First-principles data

With PBEsol, we obtain for LiCrTe2 (R-3m, rhombohedral) a mean atomic volume of 28 A^3/atom.

Calculations on HfSeCl2 (R3m) with RS-DDH yield a computed direct band gap of 2.533 eV.

With optB88-vdW, we obtain for NbMoAl6 (P4/mmm, tetragonal) (-1.5% [001] uniaxial strain) a density of states within about 0.2 eV of the Fermi energy of 0.519 states/eV per atom, a strain energy per atom of 2.457 meV per atom and a uniaxial stress (+ tensile, − compressive) of -3.369 GPa.

Calculations on Mg4ZnS4Se (R3m, rhombohedral) with r2SCAN yield a direction-averaged hole mass m_h (harmonic mean) of 0.477 m0.

Calculations on Ta4AuC2Sb (P-6m2, hexagonal) with PET-MAD-S 1.6 (machine-learned potential) yield a formation energy per atom of -0.4 eV per atom.

Calculations on HfZrI4Cl2 (C2, monoclinic) (+1% (001) biaxial strain) with rev-vdW-DF2 yield a strain energy per atom of 0.300 meV per atom and a half-trace of the in-plane stress tensor (compression negative) of 0.210 GPa.

Calculations on CsYbF3 (Pm-3m) with r2SCAN+rVV10 yield a formation energy per atom of -4.1 eV per atom.

Calculations on CaMgAuSi2 (I-4m2, tetragonal) with r2SCAN yield a bulk modulus of 81 GPa.

With PBEsol, we obtain for CoNi5 (P4/mmm) (+1% biaxial strain in the (001) plane) a cell parameter a of 2.466 Å, a unit cell dimension c of 10.33 Å, a mass per unit volume of 9.314 g/cm3, a ⟨d_NN⟩ of 2.443 Å, a shortest Co–neighbor distance in the first coordination shell of 2.443 Å and a longest Co bond length in the first coordination shell of 2.466 Å.

Calculations on C4H9Cl2F3O3PSeSb (P21/c, monoclinic) with HSE06+D3(BJ) yield a computed band gap of 4.7 eV.

With Stillinger-Weber (force field), we obtain for Cd8S5Se2Te (P3m1, trigonal) (remark: without LO-TO splitting) a highest phonon wavenumber at q = 0 (without LO–TO splitting) of 370 1/cm.

Calculations on D022 VPt3 (I4/mmm, tetragonal) (+1.5% (100) biaxial strain) with r2SCAN yield a unit cell dimension c of 8.030 Å, a mass per unit volume of 17.65 g/cm3, a ⟨d_NN⟩ of 2.731 Å, a shortest Pt–neighbor distance in the first coordination shell of 2.731 Å, a longest Pt bond length in the first coordination shell of 2.818 Å and a lattice strain perpendicular to the (100) planes of -1.652 %. Experiment gives unstrained VPt3 (I4/mmm) a = 3.861, c = 7.824 Å (diffraction).

With PET-OMat-S (machine-learned potential), we obtain for Y2CoIn8 (P4/mmm, tetragonal) (at the lattice parameters of Sc2CoIn8) an elastic stiffness constant C44 of 37.44 GPa, a Poisson's ratio (Hill) of 0.294, a longitudinal sound speed in the polycrystalline material of 3.985 km/s, a polycrystalline transverse sound velocity of 2.151 km/s and a Debye temperature Θ_D from the average sound velocity of 254.0 K.

With LDA, we obtain for ScTaRu (Pmmm, orthorhombic) a density of states within about 0.4 eV of the Fermi energy of 0.788 states/eV per atom.

Calculations on MgLu2HfO6 (R3, rhombohedral) with SevenNet-l3i5 (machine-learned potential) yield an arithmetic mean of the Voigt and Reuss shear moduli of 70.33 GPa, a Young's modulus E in the Hill approximation of 181.4 GPa, an elastic stiffness constant C11 of 271.9 GPa, an elastic stiffness constant C12 of 127.4 GPa, an elastic stiffness constant C13 of 85.04 GPa and an elastic stiffness constant C33 of 190.0 GPa.

With r2SCAN, we obtain for A15 Nb3Au (-3.6% (001) biaxial strain) a density of states within about 0.2 eV of the Fermi energy of 1.264 states/eV per atom, a strain energy per atom of 62.77 meV per atom and a half-trace of the in-plane stress tensor (compression negative) of -16.61 GPa.